DFT results

[DFT-LDA] L10 NiPt in #123: density of electronic states g(E) within roughly 0.2 eV on either side of the Fermi level = 1.862 states/eV per atom, ⟨vF⟩ = 2.921 10⁵ m/s, spin polarization near EF = -20.17 %, highest spin moment of any atom = 0.404 Bohr magnetons; vs experimental value: Ni0.5Pt0.5 (alloy, Fm-3m): ordered moment = 0.28 μB (for Ni, magnetic diffuse neutron scattering)
[DFT (PBE)] monoclinic Mn1 O4 V1 in #14, (001) slab, slab thickness = 9.8 Å: density of electronic states g(E) within roughly 0.2 eV on either side of the Fermi level = 0.295 states/eV per atom, spin polarization near EF = 83.63 %, highest spin moment of any atom = 3.548 Bohr magnetons
[DFT (PBE)] orthorhombic Mo4 Ta1 in #69: density of electronic states g(E) within roughly 0.2 eV on either side of the Fermi level = 0.513 states/eV per atom
[DFT (PBEsol)] rocksalt CdO, (110) slab, slab thickness = 5.0 Å: density of electronic states g(E) within roughly 0.2 eV on either side of the Fermi level = 0.353 states/eV per atom
[DFT (PBEsol)] rhombohedral C1 N1 Zr2 in #166, (11-20) slab, slab thickness = 8.2 Å: density of electronic states g(E) within roughly 0.2 eV on either side of the Fermi level = 0.263 states/eV per atom
[r2SCAN meta-GGA] CsFe2As2 in I4/mmm: density of electronic states g(E) within roughly 0.2 eV on either side of the Fermi level = 0.538 states/eV per atom, spin polarization near EF = -8.67 %, highest spin moment of any atom = 1.496 Bohr magnetons
[r2SCAN meta-GGA] GaAlSb2 in Cm: density of electronic states g(E) within roughly 0.2 eV on either side of the Fermi level = 0.389 states/eV per atom
[DFT (PBE)] rhombohedral C1 S1 Ta2 in #166: density of electronic states g(E) within roughly 0.2 eV on either side of the Fermi level = 0.323 states/eV per atom, ⟨vF⟩ = 5.745 10⁵ m/s
[PW91] orthorhombic Ga1 Nb2 Rh1 in #47, (110) slab, slab thickness = 6.9 Å: density of electronic states g(E) within roughly 0.2 eV on either side of the Fermi level = 0.817 states/eV per atom
[DFT (PBE)] orthorhombic PtSi in Pnma: density of electronic states g(E) within roughly 0.2 eV on either side of the Fermi level = 0.230 states/eV per atom
[DFT-LDA] B2 AlNi, (110) slab, slab thickness = 22.5 Å: density of electronic states g(E) within roughly 0.2 eV on either side of the Fermi level = 0.450 states/eV per atom
[DFT (PBE)] cubic Nb1 Ni1 Si1 in #216, (110) slab, slab thickness = 6.0 Å: density of electronic states g(E) within roughly 0.2 eV on either side of the Fermi level = 0.590 states/eV per atom
[DFT (PBE)] epsilon-Ti2N: density of electronic states g(E) within roughly 0.2 eV on either side of the Fermi level = 0.499 states/eV per atom
[DFT (PBEsol)] tetragonal Al1 Cu1 in #123, (110) slab, slab thickness = 15.8 Å: density of electronic states g(E) within roughly 0.2 eV on either side of the Fermi level = 0.303 states/eV per atom
[DFT (PBEsol)] In in Fm-3m, (001) surface, 12.0 Å film (remark: doubtful): density of electronic states g(E) within roughly 0.2 eV on either side of the Fermi level = 0.481 states/eV per atom
[r2SCAN meta-GGA] TiP-type HfAs, (11-20) slab, slab thickness = 7.5 Å: density of electronic states g(E) within roughly 0.2 eV on either side of the Fermi level = 0.507 states/eV per atom
[DFT (PBEsol)] LaY in P-6m2, (11-20) surface, 9.0 Å film: density of electronic states g(E) within roughly 0.2 eV on either side of the Fermi level = 1.851 states/eV per atom
[DFT (PBEsol)] tetragonal Al2 Ca1 Pb2 Zr1 in #107, (100) slab, slab thickness = 8.5 Å (remark: doubtful): density of electronic states g(E) within roughly 0.2 eV on either side of the Fermi level = 0.683 states/eV per atom
[DFT (PBE)] hexagonal Ba1 Cu1 in #194: density of electronic states g(E) within roughly 0.2 eV on either side of the Fermi level = 0.653 states/eV per atom
[DFT-LDA] Ga-I, (010) slab, slab thickness = 7.6 Å: density of electronic states g(E) within roughly 0.2 eV on either side of the Fermi level = 0.568 states/eV per atom
[r2SCAN meta-GGA] orthorhombic Mo1 W3 in #65: density of electronic states g(E) within roughly 0.2 eV on either side of the Fermi level = 0.437 states/eV per atom
[DFT (PBE)] B19 TiPd in Pmma, (110) surface, 9.6 Å film: density of electronic states g(E) within roughly 0.2 eV on either side of the Fermi level = 1.218 states/eV per atom
[DFT (PBEsol)] PdNiGe2 in Pmn21: density of electronic states g(E) within roughly 0.2 eV on either side of the Fermi level = 0.307 states/eV per atom
[DFT (PBEsol)] LaNiSnH2 in P63/mmc: density of electronic states g(E) within roughly 0.2 eV on either side of the Fermi level = 0.381 states/eV per atom
[AM05] Mo1 Si4 W1, (100) slab, approximately 8 Å in thickness, {001}-oriented in the parent tetragonal frame, germanium in place of the outermost silicon: density of electronic states g(E) within roughly 0.2 eV on either side of the Fermi level = 0.586 states/eV per atom
[DFT (PBEsol)] NiAs-type PdSb, (11-20) slab, slab thickness = 8.1 Å: density of electronic states g(E) within roughly 0.2 eV on either side of the Fermi level = 0.482 states/eV per atom
[DFT (PBE)] tetragonal C1 N1 Nb2 in #123, (110) slab, slab thickness = 8.8 Å: density of electronic states g(E) within roughly 0.2 eV on either side of the Fermi level = 0.491 states/eV per atom
[DFT-LDA] NiAs-type CrSb in #194: density of electronic states g(E) within roughly 0.2 eV on either side of the Fermi level = 0.551 states/eV per atom, ⟨vF⟩ = 4.749 10⁵ m/s, spin polarization near EF = 27.85 %, highest spin moment of any atom = 3.006 Bohr magnetons; vs experimental value: ordered moment = 2.7 μB (hexagonal, for Cr, neutron diffraction)
[r2SCAN+SOC] orthorhombic Re1 Ta1 in #65, (100) slab, slab thickness = 9.4 Å: density of electronic states g(E) within roughly 0.2 eV on either side of the Fermi level = 0.794 states/eV per atom
[WC] monoclinic Mo1 Si6 W2 in #12: density of electronic states g(E) within roughly 0.2 eV on either side of the Fermi level = 0.085 states/eV per atom
[revPBE] As2 Cr1 Mn1, (010) slab, thickness t ≈ 12 Å (ordered-cell indices), Mo substitution at the outermost Cr sites: density of electronic states g(E) within roughly 0.2 eV on either side of the Fermi level = 0.749 states/eV per atom, spin polarization near EF = 3.29 %, highest spin moment of any atom = 2.075 Bohr magnetons
[DFT-LDA] hexagonal Mg2 Pt1 Si1 in #194, (10-10) slab, slab thickness = 11.1 Å: density of electronic states g(E) within roughly 0.2 eV on either side of the Fermi level = 0.334 states/eV per atom